Computed values

Compound & Space group & System & Functional & Remark & Result & observed \\
\hline
Pb4CdSe2Te3 & Cm & I substituting for Se (next to 3 Cd and 3 Pb), 1 in 6 & HSE & - & calculated maximum bandgap in the neighbourhood of the Fermi energy 1.017 eV; calculated occupied-unoccupied gap 0.000 eV & - \\
AlAs₁₀GaIn₈ & Cm & - & MACE-MPA-0+D3(BJ) (machine-learned potential) & - & incompressibility 60 GPa & - \\
cotunnite-type F₂Mn & - & (001) slab, d_slab = 6.9 Å & HSE & not the ground state; doubtful: the cells may differ in a second way, such as a distortion that only some of them made, so their differences needn't come from the stated change & surface energy γ 0.07 J/m2 & - \\
scheelite-type CaMoO₄ & I4₁/a & - & DD-RSH-CAM & - & calculated maximum bandgap in the neighbourhood of the Fermi energy 6.503 eV; calculated occupied-unoccupied gap 6.503 eV & band gap = 3.79 eV (tetragonal scheelite, powder, UV-vis diffuse reflectance) \\
AgGaMg₂Se₄ & I4̄2m & - & HSE & - & cell parameter a 6.019 Å; lattice constant c 11.38 Å; calculated density 4.368 g/cm3; mean nearest-neighbour distance 2.490 Å; shortest interatomic contact 2.418 Å & - \\
CoNi₂ & P3̄m1 & - & PBEsol+DMFT & - & maximum dynamically screened moment of a d shell in the paramagnetic state 0.956 μB; largest instantaneous d-shell magnetic moment 1.662 μB; ratio of the quasiparticle effective mass to the band mass 2.322 & - \\
HfRhPdSn & F-43m & - & GGA-PBEsol & - & incompressibility 182 GPa & - \\
MoNb₂Si₂Ti₃ & C2 & - & EV93 & - & DOS within ~0.4 eV of EF 1.137 states/eV per atom & - \\